Calculated properties

layered LiCoO2 | DFT-r2SCAN | bulk modulus: 164 GPa; vs experiment: bulk modulus = 149 GPa (powder, high-pressure X-ray diffraction)
AuGaTe2 (P42/mbc) | r²SCAN+rVV10 | magnetic moment: 0.00 μB per atom
NiBeSi (P42/mmc) | DFT-r2SCAN | formation energy: -0.21 eV per atom
CsFeAl2F9 (C2/c) | DFT-r2SCAN | volume: 13.0 Å³ per atom
AlTi(BO3)2 (R-3), temperature: 300 | r²SCAN+U | share of the heat-carrying phonons' scattering that is by four-phonon collisions at 300 K by the Boltzmann equation in r2SCAN+U: 2.9 % | free path beyond which half of the heat is carried at 300 K by the Boltzmann equation in r2SCAN+U: 40.6 nm
SrIr2As2 (P4/nmm) | DFT-r2SCAN | bulk modulus: 139 GPa
RuPdAl2 (P4/mmm), spin-orbit: if heavy | phonons alone in r²SCAN, at 300 K | phonon-limited resistivity at 300 K in r2SCAN, with any correction for spin-orbit coupling: 4.02 μΩ cm | mean free path of electrons at 300 K in r2SCAN, with any correction for spin-orbit coupling: 51.0 nm
hexagonal Li2O2 | PBE0 | volume: 8.0 Å³ per atom; vs experiment: volume = 8.47 Å³/atom (diffraction)
GeTe (P63mc) | r²SCAN+rVV10 | volume: 33.6 Å³ per atom; vs experiment: GeTe (Fm-3m): volume = 27.27 Å³/atom (diffraction)
FePd2Be15 (P3m1) | DFT-PBEsol | density: 4.37 g/cm³ | energy above competing phases: 15 meV/atom | states at Fermi level: 0.28 per eV per atom
KInSb4 (Pnma), temperature: 300 | Boltzmann equation in PET-MAD, on a structure that the potential relaxed and DFT didn't | mean lattice thermal conductivity at 300 K by the Boltzmann equation in a learned potential: 1.09 W/(m K) | lattice thermal conductivity in its best direction at 300 K by the Boltzmann equation in a learned potential: 2.17 W/(m K) | lattice thermal conductivity in its worst direction at 300 K by the Boltzmann equation in a learned potential: 0.50 W/(m K) | ratio of the best direction's lattice thermal conductivity to the worst's at 300 K by the Boltzmann equation in a learned potential: 4.33 | mean lattice thermal conductivity with one isotope of each element at 300 K by the Boltzmann equation in a learned potential: 1.09 W/(m K) | mean width of the phonons, as a share of their frequency, at 300 K by the Boltzmann equation in a learned potential: 2.10 %
RbPbAt3 (R3c) | HSE06 with spin-orbit coupling | band gap with spin-orbit coupling in HSE06: 0.46 eV | spin splitting at the valence edge in HSE06: 81 meV | linear coefficient of the valence edge's spin splitting in HSE06: 1.55 eV Å | share of Rashba's pattern in the valence edge's spins in HSE06: 100 % | share of the valence edge's spins on one axis in HSE06: 50 % | overall share of the valence edge's spins on one axis in HSE06: 50 %